{"formula": "vacancy-ordered double perovskite Cs₂SnI₆", "xc": "r2SCAN0", "computed band gap [eV]": 1.90}
{"formula": "Mg₂Pb", "sg": "Fm-3m, No. 225", "case": "using the r²SCAN-relaxed structure", "xc": "QSGW", "computed band gap [eV]": 0.16}
{"formula": "α-SrTa₂O₆", "xc": "HSE06", "computed band gap [eV]": 4.86, "measured": "band gap 4.4 eV (orthorhombic)"}
{"formula": "PrLuSe₃", "sg": "Cmcm, No. 63", "case": "r2SCAN+rVV10 optimized structure", "xc": "r2SCAN0", "remark": "4f levels left out", "computed band gap [eV]": 1.96, "measured": "optical gap 1.56 eV (at an unstated temperature, by diffuse reflectance)"}
{"formula": "CoCO₃", "sg": "R-3c, No. 167", "xc": "optB86b-vdW", "computed band gap [eV]": 0.32}
{"formula": "orthorhombic ZnSb", "sg": "Pbca", "xc": "HSE06", "computed band gap [eV]": 0.62, "measured": "band gap 0.5 eV (orthorhombic, indirect)"}
{"formula": "Sr2CdGe2OS6", "sg": "P-421m", "xc": "HSEsol", "computed band gap [eV]": 3.60, "measured": "band gap 3.13 eV (powder, 295 K, diffuse reflectance)"}
{"formula": "Bi₃O₄Cl", "sg": "C2/c, No. 15", "case": "using the r²SCAN-relaxed structure", "xc": "HSE06 with spin-orbit coupling", "computed band gap [eV]": 3.36, "measured": "band gap 3.16 eV (powder, optical absorption edge)"}
{"formula": "cubic NiCr₂O₄", "xc": "optB88-vdW", "computed band gap [eV]": 0.00, "measured": "optical gap 1.8 eV (spinel, ceramic, 298 K, direct-transition plot, UV-Vis absorption)"}
{"formula": "beta-K₃AlF₆", "xc": "HSE06", "computed band gap [eV]": 8.67}
{"formula": "Na₂CdGe₂S₆", "sg": "Cc, No. 9", "case": "using the r²SCAN-relaxed structure", "xc": "LC-ωPBE", "computed band gap [eV]": 8.48}
{"formula": "calcite-type FeBO3", "sg": "R-3c", "case": "on the r2SCAN+U structure", "xc": "G0W0 from HSE06 with spin-orbit coupling", "computed band gap [eV]": 4.86}
{"formula": "karrooite (MgTi₂O₅)", "sg": "Cmcm, No. 63", "xc": "r2SCAN+D3", "computed band gap [eV]": 3.28, "measured": "band gap 3.4 eV (pseudobrookite)"}
{"formula": "Cs2In2(Te4O10)(TeO3)2", "sg": "P-1", "case": "on the r2SCAN structure", "xc": "PBE0", "computed band gap [eV]": 5.10}
{"formula": "NaSmP₂S₆", "sg": "P2₁/c, No. 14", "xc": "BLYP", "remark": "4f levels left out", "computed band gap [eV]": 2.51}
{"formula": "lead hexaferrite (PbFe₁₂O₁₉)", "xc": "HSE06, corrected for spin-orbit coupling", "computed band gap [eV]": 2.82, "measured": "band gap 2.3 eV (n-type electrode)"}
{"formula": "Magnéli phase Ti₄O₇", "xc": "optB86b-vdW", "computed band gap [eV]": 0.00, "measured": "Ti4O7 (phase not stated): optical gap 0.25 eV (low-temperature phase, approximate, optical absorption onset)"}
{"formula": "Pb₇Bi₄Se₁₃", "sg": "C2/m, No. 12", "xc": "rVV10", "computed band gap [eV]": 0.49, "measured": "optical gap 0.23 eV (at an unstated temperature, by diffuse reflectance)"}
{"formula": "K2FeGe3Se8", "sg": "P21", "xc": "HSE06+D3", "remark": "D3 may have made this false", "computed band gap [eV]": 2.18, "measured": "band gap 1.95 eV (monoclinic)"}
{"formula": "KInSe2", "sg": "C2/c", "case": "on the r2SCAN+rVV10 structure", "xc": "HSE06 with spin-orbit coupling", "computed band gap [eV]": 2.41, "measured": "KInSe2 (C2/c): optical gap 2.71 eV (at an unstated temperature, from a Tauc plot of absorption, on a film)"}
{"formula": "CsCuZrS₃", "sg": "Cmcm, No. 63", "case": "using the r²SCAN-relaxed structure", "xc": "PBE0", "computed band gap [eV]": 2.21, "measured": "band gap 1.42 eV (diffuse reflectance)"}
{"formula": "chalcopyrite ZnSiP2", "sg": "I-42d", "xc": "BLYP", "computed band gap [eV]": 1.64, "measured": "band gap 2.13 eV (77 K, pseudodirect, possibly indirect or defect-related; E perpendicular to c, absorption)"}
{"formula": "EuB₆", "sg": "Pm-3m, No. 221", "xc": "r2SCANh", "computed band gap [eV]": 0.00}
{"formula": "vacancy-ordered double perovskite Cs₂TeBr₆", "case": "r2SCAN+rVV10 optimized structure", "xc": "DD-RSH-CAM with spin-orbit coupling", "computed band gap [eV]": 3.29, "measured": "optical gap 2.68 eV (powder, UV-visible absorption)"}